Computed values

LaNiRuB2 [I-4m2] by DFT (r2SCAN) -> bulk modulus 133 GPa
hcp Cd by DFT (PBEsol) -> bulk modulus 58 GPa; vs experiment: bulk modulus 46.7 GPa (hcp)
tetragonal Bi2 Ca4 O1 [I4/mmm, No. 139] by r²SCAN+rVV10 -> bulk modulus 51 GPa
orthorhombic Ge3 Si3 V10 [Fmm2, No. 42] by DFT (r2SCAN) -> bulk modulus 157 GPa
Pt3In2Bi [Cmcm] by r²SCAN+rVV10 -> bulk modulus 134 GPa
orthorhombic Mg2 Pt1 Ra1 [Cmcm, No. 63] by r²SCAN+rVV10 -> bulk modulus 38 GPa
Sc2In3 [P4/m] by DFT (r2SCAN) -> bulk modulus 69 GPa
ω-Zr [P6/mmm] by DFT (r2SCAN) -> bulk modulus 97 GPa; vs experiment: bulk modulus 104 GPa (ultrasonic interferometry at 6.9-10.9 GPa)
cubic Ge1 V7 [Im-3m, No. 229] by DFT (r2SCAN) -> bulk modulus 197 GPa
monoclinic Ga1 S1 Se4 Y6 [C2/m, No. 12] by r²SCAN+rVV10 -> bulk modulus 80 GPa
thortveitite (Sc2Si2O7) [C2/m, No. 12] by r²SCAN+U -> bulk modulus 173 GPa
Zr3Ru4Ga [P4/mmm] by DFT (PBEsol) -> bulk modulus 205 GPa
tetragonal Al1 Hg2 Li1 Se4 [I-4, No. 82] by r²SCAN+rVV10 -> bulk modulus 47 GPa
monoclinic H2 Na1 P1 [C2/c, No. 15] by r²SCAN+rVV10 -> bulk modulus 19 GPa
pyrite-type OsS2 [Pa-3, No. 205] by r²SCAN+rVV10 -> bulk modulus 215 GPa
orthorhombic Ge1 Hf1 Mn1 [Pnma, No. 62] by DFT (r2SCAN) -> bulk modulus 129 GPa
AuSn3Se2 [I4/mmm] by DFT (r2SCAN) -> bulk modulus 60 GPa
Zr3SbN [Cmcm] by DFT (r2SCAN) -> bulk modulus 150 GPa
Na3AgSe2 [Ibam] by DFT (r2SCAN) -> bulk modulus 27 GPa
monoclinic Al3 Cu7 [C2/m, No. 12] by DFT (r2SCAN) -> bulk modulus 148 GPa
orthorhombic Cu2 Mg1 Se3 Si1 Te1 [Pmn21, No. 31] by r²SCAN+rVV10 -> bulk modulus 63 GPa
Ir2AsO6 [C2/m] by DFT (PBEsol) -> bulk modulus 136 GPa
monoclinic As3 Cs1 O8 [C2/c, No. 15] by r²SCAN+rVV10 -> bulk modulus 69 GPa
orthorhombic Ge2 Sc5 Te2 [Cmce, No. 64] by DFT (r2SCAN) -> bulk modulus 71 GPa